At the r2SCAN level, Sn2Pt2SeS (P21, No. 4) shows a magnetic moment of 0.00 Bohr magnetons per atom.
At the the Boltzmann equation for a metal (r2SCAN, scaled by Ziman's formula, with PBEsol's spin-orbit correction) level, ReMo4Ta3 (P4/mmm, No. 123) (spin-orbit: if heavy) shows a Ziman resistivity ρe-ph at T = 77 K (r²SCAN plus SOC correction, if any) of 0.68 μΩ-cm.
According to HSEsol, AlHg4Tl2Br4Cl5 (P1, No. 1) has a volume per atom of 32.9 Å^3/atom.
According to r2SCAN, Ta5ZnGe2 (I4/mcm) has a shear elastic modulus of 118 GPa and a Young's modulus (Y) of 297 GPa.
According to r2SCAN+rVV10, SrAs2 (10-1) (P21/c, No. 14) has a surface energy γ of 0.71 J m-2.
According to r2SCAN, Au2MgO4 (C2/c, No. 15) has a density ρ of 9.59 g/cm³, an E_hull (compound itself excluded from the hull) of -19 meV per atom and an atomization energy per atom of 3.82 eV/atom.
At the r2SCAN level, Al4Ga2Ru9Fe2Ta (C2/m, No. 12) shows a magnetic moment of 0.00 Bohr magnetons per atom.
Experimentally, Ta4Na2O11 (natrotantite, R-3c) has a density of 7.706 g/cm³ (calculated from X-ray cell). According to r2SCAN+U, natrotantite (Ta4Na2O11) (ISPIN = 1) has a density ρ of 7.69 g/cm³.
According to r2SCAN, the (110) surface of Ta3Sb (Pm-3n) has a work function φ of 4.26 eV.
At the r2SCAN level, Ti4Hg3BaO12 (Im-3, No. 204) shows a calculated VBM–CBM gap of 2.00 eV.
According to r2SCAN+rVV10, CdTeSe (P213, No. 198) has a magnetic moment of 0.00 Bohr magnetons per atom.
According to r2SCAN, the (001) surface of La4TiV4O15 (C2/c) (remark: perhaps lowered by a distortion) has a surface energy γ of 1.33 J m-2.
At the HSEsol level, CdI (R-3m, No. 166) shows a magnetic moment of 0.00 Bohr magnetons per atom.
At the r2SCAN level, GaPb2SbO6 (R3, No. 146) shows a formation energy from the elements of -1.61 eV/atom.
At the HSE06 level, Ca2CdAs2 (Pnma) shows a magnetic moment of 0.00 Bohr magnetons per atom.
According to r2SCAN, Co4Ca (104) (I4/mmm, No. 139) has a surface energy γ of 1.65 J m-2.
At the BSE on r2SCAN level, Be3MgNOF9 (P3c1, No. 158) shows a linear dichroism in N K-edge XAS of 25.69 Mb and a BSE core-exciton binding energy of the first N K-edge peak of 8.9 eV.
At the r2SCAN+rVV10 level, PdTl2As4Se6S2 (P-1, No. 2) shows a magnetic moment of 0.00 Bohr magnetons per atom.
According to r2SCAN+rVV10, at 300 K with vibrations, GeSi3S8 (P-4) has an equilibrium volume at 300 K (r2SCAN + phonons) of 22.36 Å^3/atom.
At the r2SCAN level, AlPtNb6 (100) (Pm-3, No. 200) shows a surface energy γ of 2.38 J m-2.
According to DD-RSH-CAM with spin-orbit coupling, MgBeTe2 (I-42d) has a calculated bandgap difference (lowest direct − fundamental, DD-RSH-CAM) of 0.00 eV.
In the lab, ZrCoSn (P-62m) shows a volume of 17.48 Å³/atom (diffraction). According to r2SCAN, ZrCoSn (P-62m) has a volume per atom of 17.6 Å^3/atom.
At the Boltzmann equation in r2SCAN level, Al2GeS (I-42d) shows a proportion of κL due to wave-like phonon tunnelling at 300 K (Boltzmann equation, r2SCAN) of 1.50 %, a ratio of maximum to minimum directional lattice thermal conductivity at 300 K from the Boltzmann transport equation with the r2SCAN functional of 1.06, a smallest eigenvalue of the κL tensor at 300 K (r2SCAN-BTE) of 16.35 W/(m·K), a mean phonon Γ/ω at 300 K (r2SCAN BTE) of 0.71 % and an isotropic average of the lattice thermal conductivity at 300 K at the r2SCAN level of 16.7 W/(m·K).
According to r2SCAN, Li2MgSi (F-43m) (temperature: 300) has a c-axis lattice thermal conductivity at 300 K from the Boltzmann transport equation with r2SCAN of 3.34 W/(m·K).